Within optB86b-vdW, tetragonal BeH2 (I-42d) (under uniaxial strain of -2.4% in the [100] direction) is found to have a volume of 8 Å³ per atom. In the lab, unstrained BeH2 (Ibam) shows a volume of 8.09 Å³/atom (diffraction).
Within DFT (LDA), rhombohedral ordered Sn0.5Ge0.5 (R-3m) (at 0.5 gigapascals) is found to have a volume of 28 Å³ per atom.
monoclinic K3La3S3TeSe2 (Cm) was studied in N12, where its volume equals 31 Å³ per atom.
Within SCAN+rVV10, trigonal V2SiMoC4 (P3m1) (-0.5% biaxial strain parallel to (0001)) is found to have a volume of 11 Å³ per atom.
SrAgSb (P-6m2) was studied in TM, where its volume equals 28 Å³ per atom. Measurements on SrAgSb (P63/mmc) find a volume of 27.93 Å³/atom (diffraction).
Within PET-OMat-S (machine-learned potential), tetragonal ordered Rb0.5Na0.5MgSb (P4mm) is found to have a volume of 33 Å³ per atom.
monoclinic ordered Hf0.5Ti0.5NbC2 (P2/m) was studied in HSEsol, where its volume equals 11 Å³ per atom.
ilmenite-type MgSnO3 was studied in r2SCAN+rVV10, where its volume equals 11 Å³ per atom.
Within PBE0-1/3, monoclinic In4Al2NSbAs4 (Pm) (under uniaxial strain of +0.5% in the [100] direction) is found to have a volume of 25 Å³ per atom.
Within DFT-r2SCAN, 4H-ZnS (P63mc) (-2% uniaxial strain along [11-20]) is found to have a volume of 19 Å³ per atom. Measurements on unstrained ZnS (4-layer polytype, P63mc) find a volume of 19.81 Å³/atom (diffraction).
Within PET-OMat-S (machine-learned potential), rhombohedral Pb4HgSe3Te2 (R3m) is found to have a volume of 31 Å³ per atom.
tetragonal Sr4GeS5 (I4) was studied in r2SCAN+rVV10, where its volume equals 26 Å³ per atom.
Within DFT-PBEsol, Zn2SO (P-4m2) is found to have a volume of 15 Å³ per atom.
Within r2SCAN+rVV10, rhombohedral SnPS3 (R-3) (under uniaxial strain of -3% in the [11-20] direction) (remark: doubtful: the cells may differ in a second way, such as a distortion that only some of them made, so their differences needn't come from the stated change) is found to have a volume of 24 Å³ per atom. When unstrained SnPS3 (P21/c) is measured, the volume is 22.66 Å³/atom (diffraction).
FeRu3Si4 (Im-3m) was studied in DFT-r2SCAN, where its volume equals 12 Å³ per atom.
Within SevenNet-0 (machine-learned potential), MgRuRhSi (F-43m) is found to have a volume of 13 Å³ per atom.